[optB88-vdW] LBO (LBO) (#33): average volume per atom = 9.0 A^3/atom [expt.: volume = 8.98 Å³/atom (123 K, diffraction)]
[revPBE+D3] magnetoplumbite (lead hexaferrite) (remark: D3 may have made this false): average volume per atom = 10.8 A^3/atom [expt.: volume = 10.44 Å³/atom (diffraction)]
[optB86b-vdW] chalcopyrite AgAlSe2 (I-42d): average volume per atom = 24.7 A^3/atom [expt.: volume = 23.83 Å³/atom (diffraction)]
[OFR2] γ'-molybdenum monocarbide (#194): average volume per atom = 10.4 A^3/atom
[vdW-DF2] hexagonal tungsten tetraboride (WB₄) (#194): average volume per atom = 8.6 A^3/atom
[r²SCAN+D4] infinite-layer LaNiO₂: average volume per atom = 13.0 A^3/atom
[HSEsol] cubic Cs₂KMnF₆ (#225): average volume per atom = 18.0 A^3/atom
[DFT-LDA] Na2Ti3O7 (P21/m): average volume per atom = 11.6 A^3/atom [expt.: volume = 12.16 Å³/atom (diffraction)]